r2SCAN+D3(BJ) run on As₂O₃ in P2₁/m finished: volume = 15.7 Å³/atom [experiment: As2O3 (P21/c): volume 15.74 Å³/atom (diffraction)]
hybrid DFT (HSE06) run on Ba₂Sc₂O₅ in P4/mmm, at p = 3 GPa finished: volume = 15.3 Å³/atom